A neutral F vacancy defect in CaH<sub>2</sub>F<sub>4</sub> (No. 70) (simulation box of 28 atoms) was studied in PBEsol (remark: doubtful: two programs disagree under PBEsol), where its largest local spin magnetic moment μ<sub>spin</sub> equals 0.279 Bohr magnetons.
The (100) surface of Ga2MnWO8 (Cmmm) (9.5 Å film) was studied in HSE06, where its largest local spin magnetic moment μ<sub>spin</sub> equals 3.543 Bohr magnetons.
KMnF3 (I4/mcm) was studied in LDA+U, where its largest local spin magnetic moment μ<sub>spin</sub> equals 4.178 Bohr magnetons. Experimentally, KMnF3 (Pnma) has an ordered moment of 4.8 μB (for Mn, 10 K, neutron powder diffraction).
Within r²SCAN, a N substitutional on O (4-fold site) in CrKS<sub>2</sub>O<sub>8</sub> (No. 147) (1 out of 24) is found to have a largest local spin magnetic moment μ<sub>spin</sub> of 2.526 Bohr magnetons.
A (001)-oriented film of Tm (around 8 angstroms thick, outermost thulium swapped out for zirconium) was studied in PBEsol+U, where its largest local spin magnetic moment μ<sub>spin</sub> equals 1.300 Bohr magnetons.
Within LDA, a neutral N vacancy defect (site 1 of 2) in GeNO<sub>2</sub> (No. 6) (simulation box of 32 atoms) (remark: doubtful: differences from other cells or methods may come from unequal k-meshes, smearings or other settings) is found to have a largest local spin magnetic moment μ<sub>spin</sub> of 1.046 Bohr magnetons.
The (10-11) face of ilmenite-type MnNaCl<sub>3</sub> (10.8 Å thick) was studied in r²SCAN (remark: doubtful: the result may have an error that comes from the set-up or the analysis), where its largest local spin magnetic moment μ<sub>spin</sub> equals 4.563 Bohr magnetons.
double perovskite WCoCa<sub>2</sub>O<sub>6</sub> was studied in PBEsol, where its largest local spin magnetic moment μ<sub>spin</sub> equals 2.518 Bohr magnetons.
NiInO<sub>3</sub> (No. 161) was studied in r²SCAN, where its largest local spin magnetic moment μ<sub>spin</sub> equals 0.978 Bohr magnetons.
Within PBEsol+U+SOC, NiNaO<sub>2</sub> (No. 14) is found to have a largest local spin magnetic moment μ<sub>spin</sub> of 0.979 Bohr magnetons and a highest atom-resolved orbital moment m<sub>L</sub> in absolute value of 0.079 Bohr magnetons. In experiments on NiNaO2 (monoclinic Jahn-Teller distorted layered structure, C2/m), the ordered moment is 1 μB (powder, for Ni, neutron diffraction).
A Cr substitutional on Cu in ZnNiCu<sub>2</sub>Te<sub>4</sub> (No. 121) (1 out of 8) was studied in HSE06, where its largest local spin magnetic moment μ<sub>spin</sub> equals 3.708 Bohr magnetons.
NiMg<sub>5</sub>O<sub>6</sub> (No. 12) was studied in r²SCAN, where its largest local spin magnetic moment μ<sub>spin</sub> equals 1.642 Bohr magnetons.
Within GAM, Ru<sub>2</sub>OsFeK<sub>4</sub>O<sub>12</sub> (No. 160) is found to have a largest local spin magnetic moment μ<sub>spin</sub> of 3.816 Bohr magnetons.
Within HSE06, Hf2CoN2 (Fmmm) is found to have a largest local spin magnetic moment μ<sub>spin</sub> of 1.227 Bohr magnetons.
A freestanding sheet of monoclinic MnCaCl4 (P2/m, #10) (2 layers thick) was studied in HSE06, where its largest local spin magnetic moment μ<sub>spin</sub> equals 4.583 Bohr magnetons.
MnLa<sub>4</sub>OSe<sub>6</sub> (No. 186) was studied in r²SCAN, where its largest local spin magnetic moment μ<sub>spin</sub> equals 4.390 Bohr magnetons.
Within PBEsol+U, MnLiNaS<sub>2</sub> (No. 1) is found to have a largest local spin magnetic moment μ<sub>spin</sub> of 4.467 Bohr magnetons.
CrCuSr<sub>2</sub>O<sub>3</sub>S (No. 129) was studied in r²SCAN, where its largest local spin magnetic moment μ<sub>spin</sub> equals 2.440 Bohr magnetons.
Pb substituting for Mn in YMn3Al4O12 (Im-3) (1 in 6) was studied in PBEsol+SOC (remark: not the ground state), where its largest local spin magnetic moment μ<sub>spin</sub> equals 3.666 Bohr magnetons and its highest atom-resolved orbital moment m<sub>L</sub> in absolute value equals 0.023 Bohr magnetons.
A two-dimensional crystal of CuPdBr<sub>6</sub> (No. 12) (2 layers thick) was studied in r²SCAN+D3(BJ), where its largest local spin magnetic moment μ<sub>spin</sub> equals 0.492 Bohr magnetons.
Within r²SCAN+D3(BJ)-ATM, a neutral La interstitial in IrLa<sub>6</sub>O<sub>12</sub> (No. 148) (simulation box of 38 atoms) (remark: doubtful: the run may have ended in a false, metastable or unconverged electronic or spin state) is found to have a largest local spin magnetic moment μ<sub>spin</sub> of 0.892 Bohr magnetons.
Within r²SCAN+D3(BJ), a neutral C interstitial in CuN<sub>3</sub>C<sub>3</sub>H<sub>4</sub>Cl (No. 2) (simulation box of 24 atoms) (remark: doubtful: differences from other cells or methods may come from unequal k-meshes, smearings or other settings) is found to have a largest local spin magnetic moment μ<sub>spin</sub> of 0.368 Bohr magnetons.
Within TASK, Mn<sub>2</sub>GeBr<sub>6</sub> (No. 12) is found to have a largest local spin magnetic moment μ<sub>spin</sub> of 4.622 Bohr magnetons.
Within LDA, the (100) face of AgAu<sub>2</sub>Mn (No. 119) (4.0 Å thick) is found to have a largest local spin magnetic moment μ<sub>spin</sub> of 4.092 Bohr magnetons.
NiMg<sub>4</sub>O<sub>5</sub> (No. 12) was studied in LDA, where its largest local spin magnetic moment μ<sub>spin</sub> equals 1.501 Bohr magnetons.
Within LDA, PdMg<sub>15</sub>C<sub>8</sub> (No. 216) is found to have a largest local spin magnetic moment μ<sub>spin</sub> of 0.000 Bohr magnetons.
Nd2Sn2O7 (Fd-3m) was studied in PBEsol+SOC (remark: doubtful), where its largest local spin magnetic moment μ<sub>spin</sub> equals 2.784 Bohr magnetons and its highest atom-resolved orbital moment m<sub>L</sub> in absolute value equals 1.852 Bohr magnetons. When Nd2Sn2O7 (Fd-3m) is measured, the ordered moment is 1.708 μB (pyrochlore, powder, for Nd, 0.06 K, quoted from earlier experiment).
IrCaO<sub>4</sub> (No. 14) was studied in HSEsol, where its largest local spin magnetic moment μ<sub>spin</sub> equals 0.418 Bohr magnetons.
Within HSE06, the (010) face of σ-Ni<sub>2</sub>P<sub>2</sub>O<sub>7</sub> (9.8 Å thick) (remark: not the ground state) is found to have a largest local spin magnetic moment μ<sub>spin</sub> of 1.781 Bohr magnetons.
A two-dimensional crystal of NiC<sub>4</sub>N<sub>2</sub>H<sub>8</sub>O<sub>4</sub> (No. 12) (layer number N = 1) was studied in PBEsol, where its largest local spin magnetic moment μ<sub>spin</sub> equals 1.570 Bohr magnetons.
The (100) face of NiPdFe<sub>2</sub> (No. 139) (7.2 Å thick) was studied in HSEsol, where its largest local spin magnetic moment μ<sub>spin</sub> equals 3.417 Bohr magnetons.
The (001) face of TiRbSe<sub>2</sub> (No. 15) (5.5 Å thick) was studied in r²SCAN, where its largest local spin magnetic moment μ<sub>spin</sub> equals 0.809 Bohr magnetons.